First-principles data

Sc3InAl2N6 (space group Pmmm)
functional: DFT-PBEsol
remark: without LO-TO splitting
ω_max(Γ): 719 cm^-1

ZrSrP2O8 (space group P-3m1, #164)
functional: DFT-r2SCAN
remark: without LO-TO splitting
ω_max(Γ): 1214 cm^-1

Ni2Mo (space group P6/mmm, #191)
functional: BEEF-vdW
remark: without LO-TO splitting
ω_max(Γ): 301 cm^-1

ZrGeO4 (space group I4_1/amd, #141), -0.5% biaxial strain parallel to (001)
functional: DFT-PBEsol
remark: without LO-TO splitting
ω_max(Γ): 890 cm^-1
experiment: unstrained ZrGeO4 (I41/a): highest zone-centre phonon 802 cm⁻¹ (powder, Raman spectroscopy)

A15 IrMo3, [111] axis strained by +2%, remaining dimensions unchanged
functional: HSE12
remark: without LO-TO splitting
ω_max(Γ): 223 cm^-1

Cu2PtTi (space group P4/mmm, #123), same cell size and shape as HfPtCu2
functional: DFT-r2SCAN
remark: without LO-TO splitting
ω_max(Γ): 213 cm^-1

C15 Co2Nb, uniaxial [111] strain of +2%
functional: SevenNet-0 (machine-learned potential)
remark: without LO-TO splitting
ω_max(Γ): 295 cm^-1

Pt4Cu (space group I4/m)
functional: DFT-PBEsol
remark: without LO-TO splitting
ω_max(Γ): 188 cm^-1

ZrTe (space group P4/nmm)
functional: DFT (LDA)
remark: without LO-TO splitting
ω_max(Γ): 189 cm^-1

full-Heusler AlFeCo2, -2% biaxial strain parallel to (001)
functional: HISS
remark: without LO-TO splitting
ω_max(Γ): 367 cm^-1

PbMgCs2Te4 (space group I-42m, #121)
functional: PET-OMat-S (machine-learned potential)
remark: without LO-TO splitting
ω_max(Γ): 226 cm^-1

Pd3Sr2Ge (space group R-3m, #166)
functional: DFT-HSE06
remark: without LO-TO splitting
ω_max(Γ): 186 cm^-1

InHf4PC2 (space group P-6m2, #187)
functional: DFT-PBEsol
remark: without LO-TO splitting
ω_max(Γ): 574 cm^-1

CaPdGa2Ge (space group I4mm)
functional: DFT-HSE06
remark: without LO-TO splitting
ω_max(Γ): 237 cm^-1

CuMg (space group P4/mmm, #123), same cell size and shape as MgNi
functional: HSEsol
remark: without LO-TO splitting
ω_max(Γ): 302 cm^-1

GaCoRuTi (space group F-43m, #216), at a pressure of 8 GPa
functional: DFT (LDA)
remark: without LO-TO splitting
ω_max(Γ): 275 cm^-1

Ga4Ca2Sr (space group Immm, #71), +3.6% biaxial strain parallel to (001)
functional: HSEsol
remark: doubtful: differences from other cells or methods may come from unequal k-meshes, smearings or other settings; without LO-TO splitting
ω_max(Γ): 201 cm^-1

TaRb2CsTe4 (space group I-42m, #121)
functional: DFT-r2SCAN
remark: without LO-TO splitting
ω_max(Γ): 211 cm^-1

KRb2TeH (space group P4/mmm, #123), uniaxial [100] strain of +2%
functional: DFT-PBEsol
remark: without LO-TO splitting
ω_max(Γ): 695 cm^-1

Be2C3 (space group Pnnm)
functional: DFT-PBEsol
remark: without LO-TO splitting
ω_max(Γ): 1862 cm^-1

Ga2NiFe5 (space group I4/mmm, #139), -3% biaxial strain parallel to (100)
functional: DFT-r2SCAN
remark: without LO-TO splitting
ω_max(Γ): 346 cm^-1

Nb4Cu (space group Fmmm), on the lattice of Nb4Au
functional: DFT-PBEsol
remark: without LO-TO splitting
ω_max(Γ): 191 cm^-1

PbZn5 (space group R32, #155)
functional: DFT-PBEsol
remark: without LO-TO splitting
ω_max(Γ): 187 cm^-1

Ga2ZnGeN4 (space group I-42m, #121)
functional: DFT-r2SCAN
remark: without LO-TO splitting
ω_max(Γ): 734 cm^-1